Simulation summary

According to DFT (r2SCAN), Co1 Pd1 (space group R-3m, rhombohedral) has an electronic density of states near the Fermi level (within about 0.2 eV) of 1.064 states/eV per atom, a mean Fermi speed of 3.693 10⁵ m/s, a DOS spin polarization near EF of -75.13 % and a maximum site-projected spin moment of 2.157 μB. In the lab, Co1 Pd1 (phase not stated) shows an ordered moment of 1.97 μB (for Co, neutron diffraction). At the DFT (PBE) level, Ga2AlAs2Sb (space group I-4m2) (+0.5% biaxial strain in the (001) plane) (remark: without LO-TO splitting) shows a highest-frequency Γ mode without LO–TO splitting of 342 1/cm. According to PBE0@PBE, Ge1 Mg1 O2 (space group Cmc21, orthorhombic) (+1.5% uniaxial deformation along [010]) has a calculated lowest direct band-gap energy E_dir of 4.066 eV. At the DFT (LDA) level, 1T-Li2MnO2 shows a maximum site-projected spin moment of 4.279 μB. At the DFT (PBE) level, layered LiNiO2 (space group R-3m, rhombohedral) (biaxial ε∥ = +0.75%, (0001) plane) shows a lattice strain perpendicular to the (0001) planes of -0.488 %. At the rev-vdW-DF2 level, Al2 As2 Ga3 N3 (space group R3m, rhombohedral) shows an electronic density of states near the Fermi level (within about 0.2 eV) of 0.195 states/eV per atom. According to DFT (PBE), GeSiN2O (space group Cm) (-2.4% biaxial strain in the (100) plane, other dimensions held) has a mean nearest-neighbour distance of 1.719 Å and a longest Ge–neighbour distance in the first coordination sphere of 1.842 Å. At the r²SCAN+D3(BJ) level, In4 S1 Se1 Te2 (space group P3m1, trigonal) shows an effective mass of electrons of 0.11 m0. According to rSCAN, Ga1 In1 O6 Sc2 (space group R3, rhombohedral) has a calculated lowest direct band-gap energy E_dir of 4.077 eV. At the PET-MAD-S 1.6 (machine-learned potential) level, W3Ti2 (space group C2/m) shows a B0 of 191 GPa. According to mBJ, Lu1 O7 Sc1 Si2 (space group C2/c, monoclinic) (remark: doubtful) has an effective mass of electrons of 8.49 m0. According to PET-MAD-S 1.6 (machine-learned potential), Cl1 K4 P1 (space group P-6m2, hexagonal) has an elastic stiffness coefficient c44 of 8.71 GPa, a Poisson's ratio (Voigt–Reuss–Hill average) of 0.307, a longitudinal sound velocity vl (polycrystalline) of 3.545 km s⁻¹, a S-wave velocity of the polycrystalline material of 1.871 km s⁻¹ and an elastic-constant Debye temperature TD of 197.7 K. At the vdW-DF2 level, Al2 Co3 Rh3 (space group P-6m2, hexagonal) shows a calculated band gap Eg of 0.00 eV. According to DFT (PBE), ordered Ga0.5Al0.5P (space group Cm, monoclinic) (remark: doubtful: it includes the strain energy of another functional's geometry) has an E_f of -0.51 eV atom⁻¹. At the PET-OMat-S (machine-learned potential) level, RhPb (space group P63/mmc) shows an E_f of -0.05 eV atom⁻¹. As measured, RhPb (P6/mmm) has a formation enthalpy of -33 kJ/mol (high-temperature direct synthesis calorimetry). At the DFT (PBE) level, Cl1 Nd1 O1 (space group Cmme, orthorhombic) (-1% uniaxial deformation along [100]) shows a maximum site-projected spin moment of 2.826 μB, a strain energy Es of 0.736 meV per atom and an axial stress under uniaxial loading (tensile positive) of -1.170 GPa. At the DFT (PBEsol) level, a 2D sheet of Al1 N1 shows a VBM depth below vacuum of 5.41 eV. According to DFT (PBEsol), Au1 Mn1 Si1 (space group F-43m, cubic) has an average volume per atom of 17.2 A^3/atom. According to PET-OMat-S (machine-learned potential), rocksalt LaSb (space group Fm-3m, cubic) (biaxially strained by +1.5% in the (001) plane, cell otherwise fixed) has a minimum optical phonon frequency ω_min at the Γ point (imaginary modes negative) of 95.06 1/cm. At the DFT (PBEsol) level, Ga3AlAs2P2 (space group Cm) shows a D_calc of 4.341 g/cm3, a mean nearest-neighbour distance of 2.382 Å, a cell parameter a of 13.02 Å, a unit-cell parameter b of 3.930 Å, a c lattice constant of 6.801 Å and an angle β between the conventional lattice vectors a and c of 100.1 deg. According to PBE+D3(BJ), InAl3O6 (space group Cm) (+1% biaxial strain in the (001) plane) has an average volume per atom of 10.8 A^3/atom. At the DFT (LDA) level, Cd1 Mg1 S5 Zn3 (space group R3m, rhombohedral) (remark: doubtful: it includes the strain energy of another functional's geometry) shows an E_f of -0.93 eV atom⁻¹. According to DFT (r2SCAN), Bi2 Ca1 Mg2 (space group P-3m1, trigonal) has a B0 of 37 GPa. In experiments on it, the bulk modulus is 37 GPa (synchrotron XRD in a diamond anvil cell). At the MACE-MPA-0 (machine-learned potential) level, Nb1 O6 Sr2 Ti1 (space group Fm-3m, cubic) shows an isotropic shear modulus μ (Hill approximation) of 89.26 GPa, an aggregate Young's modulus Y (VRH) of 227.8 GPa, an elastic stiffness coefficient c11 of 313.6 GPa, an elastic stiffness coefficient c12 of 97.26 GPa, an elastic stiffness coefficient c44 of 78.49 GPa and a Poisson's ratio (Voigt–Reuss–Hill average) of 0.276.